Calculated properties

Zn$_{2}$Cu$_{3}$Ca [Cmmm], (010) in-plane biaxial strain of -2% by GGA-PBE -> near-Fermi-level density of states (DOS, window half-width ≈ 0.2 eV) 0.444 states/eV per atom, E(ε) − E(0) 6.948 meV/atom
In6AlP3Sb4 [R3m] by GGA-PBEsol -> average volume per atom 29.7 Å^3/atom
Ni$_{4}$Pt$_{2}$FeTi [Pmmm] by PET-OMat-S (machine-learned potential) -> average volume per atom 12.7 Å^3/atom
trigonal YbMn2Sb2 [P-3m1], -3% biaxial strain in the (0001) plane by WC -> maximum site-projected spin moment 3.455 μB [experiment: unstrained YbMn2Sb2 (P-3m1): ordered moment 3.6 μB (for Mn, give or take 0.1, by neutron diffraction)]
AlGaO$_{3}$ [R$\bar{3}$], (0001) in-plane biaxial strain of +0.75% by HSE06@PBE -> calculated minimum direct band gap 5.356 eV [experiment: AlGaO3 (alloy, R-3c): band gap 6.45 eV (film, XPS energy-loss onset)]
Y2Sc2GaN5 [Cm] by GGA-PBE -> calculated E$_{gap}$ 0.72 eV
PdSeS [P2$_{1}$/c] by rev-vdW-DF2 -> heat of formation -0.30 eV/atom
Zn$_{6}$SeS$_{2}$Te$_{3}$ [P31m], (0001) in-plane biaxial strain of -1.6% by PET-OMat-S (machine-learned potential) -> lowest ω$_{opt}$(Γ) (< 0 if imaginary) 45.04 cm⁻¹
Sc2AlN3 [Immm], +3% biaxial strain in the (001) plane, other dimensions held by r²SCAN -> harmonic mean of the directional hole effective masses 0.448 m₀, E(ε) − E(0) 30.16 meV/atom, mean in-plane stress (negative in compression) 14.82 GPa
Na3Sb [P63/mmc], on the lattice of Na3As by PET-OMAD-S (machine-learned potential) -> c$_{44}$ 11.37 GPa, polycrystalline Poisson's ratio ν (Hill average) 0.279, longitudinal sound velocity v$_{l}$ (polycrystalline) 4.298 km/s, polycrystalline shear wave velocity 2.379 km/s, Debye temperature (elastic) 270.4 K
AlCuNi [I4mm], +2% biaxial strain parallel to (100), zero out-of-plane strain by SCAN -> near-Fermi-level density of states (DOS, window half-width ≈ 0.2 eV) 0.452 states/eV per atom, average electron speed at the Fermi level 6.485 10⁵ m/s
NbHfSe$_{4}$, two-dimensional crystal, +1% in-plane uniaxial strain perpendicular to the shortest lattice vector by WC -> near-Fermi-level density of states (DOS, window half-width ≈ 0.2 eV) 0.438 states/eV per atom, E(ε) − E(0) 0.924 meV/atom, uniaxial stress as force per unit width (positive for tension) 0.747 N/m
LiPt2Sn [Fm-3m] by optB88-vdW -> calculated E$_{gap}$ 0.00 eV
thortveitite-type indium germanate, uniaxially strained by -0.8% along [100] by GGA-PBE -> length of lattice vector a 6.702 Å, length of lattice vector b 8.981 Å, cell length c 5.014 Å, ρ 5.486 g cm⁻³, average nearest-neighbor distance ⟨d$_{NN}$⟩ 1.837 Å, distance from indium to the closest atom in its first coordination shell 2.144 Å [experiment: In2Ge2O7 (C2/m): a = 6.647, b = 8.773, c = 4.918 Å (300 K, X-ray diffraction, on the paper's own axes)]
Sr$_{2}$SCl$_{2}$ [Ibam] by GGA-PBE -> length of lattice vector a 7.730 Å, length of lattice vector b 10.88 Å, cell length c 8.068 Å, ρ 2.722 g cm⁻³, average nearest-neighbor distance ⟨d$_{NN}$⟩ 2.884 Å
InGaN2 [P-4m2] by GW (G0W0 from PBE) -> calculated E$_{gap}$ 0.92 eV [experiment: In0.5Ga0.5N (alloy, wurtzite, P63mc): band gap 1.75 eV (film, 295 K, optical absorption)]